Computed values

We ran r²SCAN+D3(BJ)-ATM+SOC on a neutral palladium vacancy (10-fold site) in Pd6Sn2P (P31m) (27-atom cell, from the pure elements) (remark: doubtful: it includes the strain energy of another functional's geometry) and found that its defect formation energy is 1.30 eV.
We ran HSE06 on a (100)-oriented slab of CaZnGa3 (about 8 Å thick) and found that its electron work function is 4.03 eV.
We ran PBEsol on a (110)-oriented surface of Ca2GaSi (Amm2) (8.9 Å film) and found that its calculated energy gap is 0.00 eV.
When SnSeO5 (C2/c) is calculated with r²SCAN, the mean bond length at the Se site for 4-fold coordination is 1.654 Å.
When neutral oxygen in an interstitial position in VPt14Zn (P4/mmm) (32-atom cell, from the pure elements) is calculated with HSE06 (remark: doubtful: it includes the strain energy of another functional's geometry), the defect formation energy is 2.69 eV.
When Ga2AlInAs2Sb2 (C2/m) is calculated with r²SCAN, the mean bond length at the Al site for 4-fold coordination is 2.593 Å and the mean bond length at the In site for 4-fold coordination is 2.706 Å.
We ran LDA on Zn8S5Se2Te (P3m1) and found that its calculated max. energy gap near EF is 0.232 eV and its calculated energy gap between occupied and unoccupied states is 0.232 eV.
When a (101)-oriented surface of CeRuAsO (P4/nmm) (7.2 Å film) is calculated with r²SCAN (remark: doubtful: the cell isn't fully relaxed), the near-Fermi-level density of states (DOS, window half-width ≈ 0.2 eV) is 0.861 states/eV per atom, the spin polarization P close to the Fermi level is -7.26 % and the maximum local spin moment is 0.774 Bohr magnetons.
When a (0001)-oriented surface of Ag4CuS2 (R-3m) (14.2 Å film) is calculated with PBEsol, the calculated energy gap is 0.00 eV.
When a (11-20)-oriented surface of CdZn4S2Se3 (R3m) (6.0 Å film) is calculated with r²SCAN, the ionization potential is 6.04 eV.
When Zr2TiN2 (C2/m) is calculated with LDA, the near-Fermi-level density of states (DOS, window half-width ≈ 0.4 eV) is 0.463 states/eV per atom.
When the (11-20) surface of Hf4Sb2AsP (P-3m1) (5.7 Å film) is calculated with HISS, the calculated energy gap is 0.00 eV.
When a (001)-oriented surface of CrIr4 (I4/m) (9.4 Å film) is calculated with r²SCAN+rVV10, the electron work function is 5.34 eV.
When an iron dopant on a platinum site in MoPtPdNi (P4mm) (1 in 8) is calculated with PBEsol, the near-Fermi-level density of states (DOS, window half-width ≈ 0.4 eV) is 0.927 states/eV per atom, the spin polarization P close to the Fermi level is -5.24 %, the total magnetic moment per cell is 3.32 Bohr magnetons and the maximum local spin moment is 2.805 Bohr magnetons.
When a (001)-oriented surface of Pd4Au3Sn2 (C2/m) (8.4 Å film) is calculated with r²SCAN+SOC (remark: doubtful: it includes the strain energy of another functional's geometry), the E_surf is 1.30 J/m².
We ran r²SCAN on a (001)-oriented surface of IrCo8 (I4/mmm) (5.3 Å film) and found that its E_surf is 2.45 J/m².
When V substituting for Ti in TiAlN (I-4m2) (1 in 10) is calculated with r²SCAN+rVV10 (remark: doubtful: it includes the strain energy of another functional's geometry), the substitutional energy is 0.53 eV.
When a (010)-oriented surface of wolframite-type scandium niobate (17.0 Å film) is calculated with LDA (remark: doubtful: it includes the strain energy of another functional's geometry), the E_surf is 1.14 J/m².
When a (100)-oriented surface of TlHBr2 (I4/mcm) (14.7 Å film) is calculated with TASK, the calculated energy gap is 4.72 eV.
When PtAg5 (P-62m) is calculated with PBEsol, the elastic modulus C33 is 226.4 GPa, the elastic modulus C44 is 33.34 GPa, the νH is 0.367, the polycrystalline P-wave velocity is 3.942 km/s, the aggregate shear-wave velocity VS is 1.804 km/s and the Debye temperature derived from elastic moduli is 238.6 K.
When a two-dimensional (2D) nanosheet of LiTlCl4 (C2/m) (2 layers) is calculated with r²SCAN+D4, the CBM effective mass is 0.55 mₑ.
When Pt2Co3Ru3Al8 (I4/mmm) is calculated with r²SCAN, the near-Fermi-level density of states (DOS, window half-width ≈ 0.4 eV) is 0.234 states/eV per atom and the mixing enthalpy with respect to P4/mmm PtCo3Al4 and P4/mmm PtRu3Al4 is -22.82 meV per atom.
We ran PBEsol on CoNi3 (C2/m) and found that its near-Fermi-level density of states (DOS, window half-width ≈ 0.4 eV) is 1.311 states/eV per atom, its spin polarization P close to the Fermi level is -63.74 % and its maximum local spin moment is 1.653 Bohr magnetons. In experiments on CoNi3 (alloy, Fm-3m), the ordered moment is 1.9 μB (for Co, neutron diffuse scattering).
When the (100) surface of CaAgAsO4 (I-4) (13.9 Å film) is calculated with PBEsol, the average nearest-neighbor distance is 1.860 Å, the slab thickness d between the centres of the outermost atoms is 13.40 Å and the shortest interatomic distance d_min is 1.698 Å.